formula  symmetry  system  theory  remark  result  expt.
Ni$_4$TiGeO$_8$  F$\bar{4}$3m  under biaxial strain of +2.25% in the (111) plane, other dimensions fixed  PBE  -  maximum local spin moment 1.591 μB  -
MnGa$_4$  Im$\bar{3}$m  under biaxial strain of +3.6% in the (001) plane, other dimensions fixed  PBEsol  -  maximum local spin moment 1.282 μB; mean in-plane stress (negative in compression) 7.131 GPa  MnGa4 (Im-3m): ordered moment 0.8 μB (for Mn, at 1.5 K, by neutron powder diffraction, on a polycrystal)
Cs4PbNi3F12  R-3m  -  r2SCAN  -  maximum local spin moment 1.750 μB  -
Eu$_2$CrMnBi$_4$  Imm2  -  r2SCAN  -  maximum local spin moment 6.860 μB  -
NaVOH3  P-1  on the lattice of NaNbOH3  WC  -  maximum local spin moment 1.058 μB  -
Mg3Co3B4O12  R3  -  r2SCAN  -  maximum local spin moment 2.680 μB  -
MnNiCl$_2$I$_2$  Cm  uniaxial ε_[001] = +2.4%, ε$_⊥$ = 0  rev-vdW-DF2  -  maximum local spin moment 4.361 μB; strain energy 2.302 meV atom⁻¹; longitudinal stress in uniaxial tension (+) or compression (−) 1.358 GPa  -
VTe (vanadium monotelluride)  Cmcm  -  r2SCAN  -  maximum local spin moment 2.241 μB  -
Fe$_3$InO$_6$  R3  keeping the Fe$_3$GaO$_6$ lattice  r2SCAN+rVV10  -  maximum local spin moment 4.017 μB  -
HfNbTi2O8  P422  -  PBE  -  maximum local spin moment 0.590 μB  -
MgMn$_2$Te$_3$  P$\bar{3}$m1  -  RPBE  -  maximum local spin moment 4.199 μB  -
Mn$_3$CuF$_8$  P$\bar{4}$2m  -  PBEsol  -  maximum local spin moment 4.366 μB  -
RbKDy$_2$S$_4$  C2/m  -  HSE06  -  maximum local spin moment 4.995 μB  -
2H-barium manganite  P6$_3$/mmc  -  WC  not the ground state  maximum local spin moment 2.629 μB  ordered moment 1.31 μB (for Mn, 1.7 K, neutron powder diffraction)
LiCoPO$_4$ (lithium cobalt phosphate)  I$\bar{4}$  -  r2SCAN  -  maximum local spin moment 2.663 μB  LiCoPO4 (olivine, Pnma): ordered moment 3.35 μB (for Co)
Ni$_4$SiGeO$_8$  F$\bar{4}$3m  -4.5% isotropic strain within the (001) plane  mBJ  -  maximum local spin moment 1.771 μB  -
Cr4S3OBr4  -  sheet  PBEsol  -  maximum local spin moment 2.776 μB  -
Eu$_2$Rh$_5$B$_4$  Fmmm  -  PBE+U  -  maximum local spin moment 6.690 μB  -
Cu2CoSnS4  Fmm2  -  PBEsol+U  -  maximum local spin moment 2.188 μB  -
Ni$_2$HfTiO$_6$  R3  -1.6% isotropic strain within the (0001) plane  LDA+U  -  maximum local spin moment 1.691 μB  -
Fe$_5$BiO$_8$  R$\bar{3}$m  -  r2SCAN  -  maximum local spin moment 3.930 μB  -
DyAlO$_3$ (dysprosium aluminate)  R$\bar{3}$c  -  HSE06  -  maximum local spin moment 4.915 μB  DyAlO3 (orthorhombic perovskite, Pnma): ordered moment 9.2 μB (for Dy)
Hf$_2$ZrVO$_8$  Cmmm  -3.6% isotropic strain within the (001) plane  r2SCAN  -  maximum local spin moment 0.988 μB; mean in-plane stress (negative in compression) -14.66 GPa  -
MgCdCu$_2$O$_4$  Pm  Pm-type order, 46% pairs of dissimilar atoms  HSEsol  -  maximum local spin moment 0.761 μB  -